{"formula": "trigonal LiAlS₂", "sg": "P3m1", "xc": "MACE-MPA-0 (machine-learned potential)", "single-crystal elastic constant C44 [GPa]": 11.99, "νH": 0.314, "longitudinal wave velocity of the polycrystalline aggregate [km s⁻¹]": 5.794, "shear sound speed (polycrystalline) [km s⁻¹]": 3.016, "Debye temperature (elastic) [K]": 369.6}
{"formula": "low-cristobalite AlPO₄", "xc": "SevenNet-0 (machine-learned potential)", "energy relative to the P3221 phase [meV per atom]": -7.40}
{"formula": "hexagonal TiNbN₂", "sg": "P6̄m2", "xc": "DFT (PBEsol)", "V/N [Å3/atom]": 10.1}
{"formula": "SeS", "sg": "P1", "case": "P1 order with 67% unlike pairs", "xc": "PBE+D3(BJ)", "D_calc [g/cc]": 3.932, "average nearest-neighbor distance ⟨dNN⟩ [Å]": 2.208, "lattice parameter b [Å]": 6.214, "c-axis length [Å]": 6.278, "lab value": "SeS (phase not stated): density = 3.2 g/cm³"}
{"formula": "trigonal Hf₃Cr₃C₄", "sg": "P3m1", "xc": "DFT-LDA", "remark": "doubtful: it includes the strain energy of another functional's geometry", "formation energy from the elements [eV atom⁻¹]": -0.28}
{"formula": "Al5BN6", "sg": "P3m1", "case": "at 10 GPa", "xc": "DFT (PBEsol)", "CBM effective mass [m_e]": 0.39}
{"formula": "rhombohedral ordered Si₀.₅Ge₀.₅", "sg": "R3̄m", "xc": "DFT-LDA", "remark": "without LO-TO splitting", "top zone-centre optical mode [1/cm]": 493, "lab value": "Si0.5Ge0.5 (diamond-type random alloy, Fd-3m): highest zone-centre phonon = 490 cm⁻¹ (film, 300 K, Raman scattering)"}
{"formula": "monoclinic Bi₂Sb₂S₃Te₃", "sg": "Cm", "xc": "MACE-MPA-0+D3(BJ) (machine-learned potential)", "K0 [GPa]": 37}
{"formula": "hexagonal ordered W₀.₅Mo₀.₅Te₂", "sg": "P6̄m2", "xc": "DFT-LDA", "CBM effective mass [m_e]": 0.41}
{"formula": "trigonal VMoN₂", "sg": "P3̄m1", "xc": "vdW-DF-cx", "D(E) averaged from about 0.2 eV below to about 0.2 eV above EF [states/eV per atom]": 0.485, "mean Fermi speed [10⁵ m/s]": 4.860}
{"formula": "Ge", "xc": "rev-vdW-DF2", "V/N [Å3/atom]": 23.9, "lab value": "volume = 22.63 Å³/atom (298 K, diffraction)"}
{"formula": "orthorhombic HfZrN", "sg": "Cmmm", "case": "8 GPa", "xc": "DFT (PBEsol)", "DOS at the Fermi level [states/eV per atom]": 0.467}